First-principles data

## MgZn₂O₃ (space group Cm, monoclinic)
PBEsol results
calculated minimum direct energy gap: 1.250 eV
experiment: MgZn2O3 (alloy, P63mc): band gap 3.99 eV (film, optical transmission)

## Mg₂SnSe₃ (space group Immm, orthorhombic), on the lattice of Mg2SnS3
HSE06 results
calculated bandgap: 0.68 eV

## GaAl₂As₃ (space group P3m1, trigonal), +0.8% uniaxial strain along [1-100]
HSE06@PBE results
calculated bandgap: 1.83 eV

## Hf₂ZrTiO₈ (space group P4̄2m, tetragonal), +1.5% biaxial strain in the (001) plane
PBEsol results
remark: doubtful
strain energy: 6.418 meV/atom

## NbSeTe (space group P3̄m1, trigonal)
PBE+D3(BJ) results
remark: without LO-TO splitting
highest phonon wavenumber at q = 0 (without LO–TO splitting): 267 1/cm

## MnCoNi₂ (space group Pmmm, orthorhombic), +0.5% uniaxial strain along [001]
PBEsol results
V/N: 10.7 Å³/atom

## Ta₂Nb₃N₅ (space group C2/m, monoclinic), at 12 GPa
optB88-vdW results
density of states within about 0.2 eV of the Fermi energy: 0.356 states/eV per atom

## GeTi2O6 (space group C2)
PBE results
remark: without LO-TO splitting
highest phonon wavenumber at q = 0 (without LO–TO splitting): 943 1/cm

## Ta₂W₂Se₅Te₃ (space group P3m1, trigonal), +1.5% biaxial strain in the (0001) plane
rev-vdW-DF2 results
strain energy: 5.568 meV/atom
average in-plane normal stress (+ tensile, − compressive): 2.585 GPa

## tetragonal zirconia
PBE results
V/N: 11.6 Å³/atom
experiment: volume 11.16 Å³/atom (diffraction)

## Be5Sc (space group P6/mmm), -1.5% biaxial strain in the (0001) plane
PBEsol results
density of states within about 0.2 eV of the Fermi energy: 0.286 states/eV per atom

## Ni (space group Fm-3m)
PBE results
net magnetization: 0.59 Bohr magnetons per atom
experiment: saturation moment per atom 0.606 μB (fcc, 0 K)

## TaNb2VO10 (space group Pm)
PBEsol results
direction-averaged hole mass mh (harmonic mean): 2.280 m_0

## B1 silver chloride, +1% biaxial strain in the (001) plane, other dimensions held
TASK results
direction-averaged hole mass mh (harmonic mean): 0.659 m_0

## SnSi₅C₄Ge₂ (space group Pmm2, orthorhombic)
PET-OMat-S (machine-learned potential) results
G_Hill: 70.80 GPa
VRH Young's modulus: 179.7 GPa

## TiNbSi₂ (space group R3̄m, rhombohedral)
PBEsol results
density of states within about 0.2 eV of the Fermi energy: 0.593 states/eV per atom
average band velocity magnitude at EF: 3.584 10⁵ m/s
Drude plasma energy ħω_p averaged over directions: 3.714 eV
Drude plasma frequency for light polarized in the basal plane: 3.985 eV
unscreened plasma frequency along c: 3.103 eV
product of resistivity and electron mean free path, averaged over directions: 13.90 10⁻¹⁶ Ω m²

## SnCdSSe, 2D form
LDA results
remark: doubtful
CBM depth below vacuum: 4.03 eV

## K2BaSi4 (space group Ima2), +1.5% biaxial strain in the (001) plane
HSEsol results
calculated minimum direct energy gap: 1.840 eV

## CaMg₂AsBi (space group P3m1, trigonal)
PET-OMat-S+D3(BJ) (machine-learned potential) results
G_Hill: 28.51 GPa
VRH Young's modulus: 70.71 GPa
C11: 84.34 GPa
C12: 31.21 GPa
C13: 27.49 GPa
C33: 69.70 GPa

## RuCoSi₄ (space group R3̄m, rhombohedral), at 1.5 GPa
CHGNet 0.3.0 (machine-learned potential) results
V/N: 13.8 Å³/atom

## Hf2AuCuSi4 (space group P-4m2), +1.6% biaxial strain in the (110) plane, other dimensions held
PBEsol results
remark: doubtful
strain energy: 8.091 meV/atom

## Li₅AgCl₆ (space group C2/m, monoclinic)
vdW-DF-C09 results
average electron effective mass: 0.55 m_0

## GeSi3O8 (space group P321)
r²SCAN results
energy difference ΔE with respect to the P3 ordered configuration: 0.029 meV/atom

## ZrNbIr₂ (space group Amm2, orthorhombic)
BLYP results
heat of formation: -0.79 eV per atom

## ilmenite-type silver antimonate
r²SCAN results
mass per unit volume: 6.681 g/cm³
mean nearest-neighbor separation: 2.072 Å
cell parameter a: 5.341 Å
c: 16.76 Å
mean Ag-site bond distance (CN = 6): 2.536 Å
experiment: a = 5.327 Å (powder, X-ray diffraction)

## PtSn (space group Pm-3m)
LDA results
density of states within about 0.2 eV of the Fermi energy: 0.486 states/eV per atom
average band velocity magnitude at EF: 7.546 10⁵ m/s
G_Hill: 13.69 GPa
VRH Young's modulus: 39.92 GPa
C11: 177.0 GPa
C12: 152.0 GPa

## AlB2-type holmium diboride
r²SCAN results
remark: doubtful
density of states within about 0.2 eV of the Fermi energy: 0.316 states/eV per atom
spin polarisation in the vicinity of the Fermi level: -8.32 %

## MgCd₂ZnS₄ (space group Cm, monoclinic)
HSE06@PBE results
calculated bandgap: 2.63 eV

## molybdenum disulfide, 2D form, +4% biaxial strain in its plane
non-SCC DFTB+LJ (tight binding) results
strain energy: 65.66 meV/atom
avg. in-plane σ2D (tension > 0): 8.034 N/m

## InSbPAs (space group Pmm2)
PBEsol results
density of states within about 0.2 eV of the Fermi energy: 0.293 states/eV per atom
average band velocity magnitude at EF: 7.346 10⁵ m/s

## Ta₂Hf₂CN₃ (space group P6̄m2, hexagonal), on the lattice of Ta2Nb2CN3
r²SCAN results
remark: doubtful
density of states within about 0.2 eV of the Fermi energy: 0.318 states/eV per atom

## GeHfO₄ (space group Cmmm, orthorhombic)
revPBE results
average electron effective mass: 0.29 m_0